First-principles data

NbTa$_2$Si$_6$ in C222, (001) biaxial strain, ε = +3% | CHGNet 0.3.0 (machine-learned potential) | average volume per atom 15 Å³/atom
ZnMg$_2$O$_3$ in P6$_3$/mmc | DFT-PBEsol | average volume per atom 11 Å³/atom
gray antimony (Sb) | SCAN | average volume per atom 30 Å³/atom [experimental value: volume 30.14 Å³/atom (diffraction)]
TaHfN$_2$ in P4/mmm | DFT-PBEsol | average volume per atom 11 Å³/atom
c-boron nitride, uniaxial strain ∥ [111]: +3% | DFT-r2SCAN | average volume per atom 6 Å³/atom [experimental value: unstrained BN (F-43m): volume 5.91 Å³/atom (diffraction)]
Zn$_2$PI in R$\bar{3}$m | DFT-PBEsol | average volume per atom 20 Å³/atom
In2AlPSb2 in C2/m, at 6 GPa | DFT-PBE | average volume per atom 23 Å³/atom
SnMnCl$_6$ in R3, (0001) biaxial strain, ε = +3% | rev-vdW-DF2 | average volume per atom 26 Å³/atom
AlSc$_2$N$_3$ in C2/m | PET-OMat-S (machine-learned potential) | average volume per atom 11 Å³/atom
Al4TeSeS2 in P3m1 | PET-OMAD-S+D3(BJ) (machine-learned potential) | average volume per atom 23 Å³/atom
ordered Sn$_{0.25}$Ge$_{0.75}$Te in Pm, (001) biaxial strain, ε = +1% | DFT (LDA) | average volume per atom 28 Å³/atom
ordered Ge$_{0.5}$Si$_{0.5}$O$_2$ in P2$_1$/c, uniaxial strain ∥ [010]: -0.5% | PET-OMAD-S (machine-learned potential) | average volume per atom 9 Å³/atom
ordered Hf$_{0.5}$Ti$_{0.5}$Si in Pmc2$_1$, uniaxial strain ∥ [010]: -3% | MACE-MPA-0 (machine-learned potential) | average volume per atom 16 Å³/atom
K6S2HCl in C2 | DFT-PBE | average volume per atom 40 Å³/atom
Al2ScRuO6 in #146 | DFT-PBEsol | average volume per atom 10 Å³/atom
magnesium metagermanate (MgGeO$_3$) in I4/mcm, at 10 GPa | SevenNet-l3i5 (machine-learned potential) | average volume per atom 9 Å³/atom [experimental value: MgGeO3 (C2/c) at ambient pressure: volume 10.88 Å³/atom (293 K, diffraction)]